DFT results

## sodium cadmium antimonide (NaCdSb) (Pnma)
HSE06+D3 results
formation energy: -0.4 eV atom⁻¹

## KPCl6 (R-3)
time-dependent LDA results
main peak position of the TDDFT energy-loss function: 23.5 eV

## Hg2BrF (I4mm)
r²SCAN+rVV10 results
volumetric mass density: 8.17 g/cc
cohesive energy (E_coh): 1.81 eV atom⁻¹

## LiZr3N4 (Pm-3m)
DFT (r2SCAN) results
phonon-limited resistivity at 300 K along the most conductive direction (r2SCAN): 20.81 μΩ-cm
maximum-to-minimum directional resistivity ratio from the r²SCAN functional: 1
ρph(77 K) from Ziman's formula with r2SCAN: 1.30 μΩ-cm
temperature coefficient of the phonon-limited resistivity at 300 K: 0.48 % per K
r2SCAN Drude scattering time τ at 300 K: 9.2 fs
plasma energy ħω_p (r2SCAN): 5.06 eV

## K2NbMo5S6 (Pm)
r²SCAN+rVV10 results
transport spin polarization (negative if minority spins dominate): 0.0 %
square root of the Fermi-surface average of v_F²: 3.73 10⁵ m/s
lowest Drude plasma frequency in any crystal direction: 0.25 eV
ρλ figure of merit: 63.6 10⁻¹⁶ Ω m²
resistivity–mean free path product along the most favorable axis: 21.9 10⁻¹⁶ Ω m²
Drude plasma energy (maximum over directions): 3.29 eV

## CaPdH (Cmcm)
DFT (r2SCAN) results
atomic volume: 16 A^3/atom

## CaCuBO3 (P21/m)
r²SCAN+rVV10 with independent particles and HSE06's gap, at 589 nm results
optical birefringence at λ = 589 nm (provided ħω is below the direct bandgap): 0.328
sub-direct-gap refractive index n(589 nm): 2.03

## CsBiGe2O6 (Pm)
hybrid DFT (HSE06) results
computed band gap Eg: 4.7 eV

## lithium molybdenum nitride (Li6MoN4) (P42/nmc)
DD-r²SCANH with spin-orbit coupling results
minimum direct energy gap less the fundamental gap with the dielectric-dependent hybrid DD-r²SCANH: 0.05 eV

## KIrTe2 (P-3m1), element: Te
r²SCAN+rVV10, harmonic results
1D u_rms(Te) at 298 K (r2SCAN+rVV10): 0.083 Å

## lithium strontium antimonide (LiSrSb) (Pnma)
optB86b-vdW results
atomic volume: 27 A^3/atom
lab value: volume 27.29 Å³/atom (diffraction)

## AuSi (Cmcm)
DFT (r2SCAN) results
atomic volume: 18 A^3/atom